| Formula | Symmetry | Case | Functional | Result | measured |
|---|---|---|---|---|---|
| C8O4Se2 | Pnnm | at 0.5 GPa | r2SCAN+D3(BJ) | lattice parameter a 3.951 Å; unit cell dimension b 8.830 Å; c 11.50 Å; theoretical density 2.633 g/cc; average nearest-neighbor distance 1.347 Å; shortest center-to-vertex distance in the C coordination polyhedron 1.200 Å | C8O4Se2 (Pnnm): a = 4.155, b = 8.943, c = 11.601 Å (diffraction, on the paper's own axes) |
| MoAu5 | P-62m | -1% isotropic strain within the (0001) plane | EAM (force field) | total energy per atom referenced to zero strain 2.395 meV atom⁻¹; direction-averaged in-plane stress σip (positive for tension) -2.291 GPa | - |
| Ru4Co5 | I4/mmm | - | DFT (PBEsol) | ΔHf 0.15 eV atom⁻¹ | - |
| MgLu2S3 | P-3m1 | - | HSE03 | electronic density of states near the Fermi level (within about 0.2 eV) 0.220 states/eV per atom; VRH shear modulus G 47.65 GPa; isotropic Young's modulus in the Voigt–Reuss–Hill (VRH) scheme 121.9 GPa; single-crystal elastic constant C11 146.0 GPa; single-crystal elastic constant C12 57.15 GPa; single-crystal elastic constant C13 69.35 GPa | - |